DFT results

With Tersoff (force field), we obtain for α-BeO (biaxially strained by -1% in the (10-10) plane) an average volume per atom of 7.3 Å³/atom. As measured, unstrained BeO (P63mc) has a volume of 6.90 Å³/atom (diffraction).

Calculations on Rb4BeP2 in R-3m with r²SCAN yield a static k value of 7.9.